{"compound": "hexagonal Cu6NbTi2", "space_group": "P6/mmm", "method": "PET-MAD-S 1.6 (machine-learned potential)", "enthalpy of formation [eV per atom]": -0.06}
{"compound": "CuAl2-type NiTa2", "space_group": "I4/mcm", "method": "r²SCAN", "cell parameter a [Å]": 6.189, "lattice parameter c [Å]": 4.841, "D_calc [g/cm³]": 15.07, "mean distance to the closest neighbouring atom [Å]": 2.556, "average distance from Ta to its 15 nearest neighbors [Å]": 2.982, "expt.": "a = 6.197, c = 4.86 Å (diffraction)"}
{"compound": "tetragonal Al4Ga3La", "space_group": "P4/mmm", "method": "r²SCAN", "enthalpy of formation [eV per atom]": -0.29}
{"compound": "monoclinic AgO3Se", "space_group": "P21/m", "system": "+4.5% biaxial (001) strain at constant perpendicular cell length", "method": "r2SCAN+D4", "calculated E_gap [eV]": 0.94}
{"compound": "CdGa2SiN4", "space_group": "I-42m", "system": "at 10 GPa", "method": "HSE", "cell volume per atom [A^3/atom]": 11.0}
{"compound": "monoclinic BiInO4", "space_group": "C2/c", "method": "GGA-PBEsol", "B0 [GPa]": 128}
{"compound": "2H-BaNiO3", "space_group": "P63/mmc", "system": "+1.5% biaxial strain in the (10-10) plane", "method": "HSE", "calculated E_gap [eV]": 3.13}
{"compound": "tetragonal Ir4Mg3Zr", "space_group": "P4/mmm", "method": "SevenNet-0 (machine-learned potential)", "cell volume per atom [A^3/atom]": 16.2}